Simulation summary

According to DFT-PBE, ordered Cs0.5Rb0.5 [P4/mmm, #123] (-2.4% isotropic strain within the (001) plane) has a crystal density of 1.749 g/cm3.
At the PET-MAD-S 1.6 (machine-learned potential) level, B11 TiAg [P4/nmm, #129] (+0.75% strain applied along the [100] axis) shows an average volume per atom of 17 Å³ per atom. Experiment gives unstrained TiAg (P4/mmm) a volume of 17.17 Å³/atom (diffraction).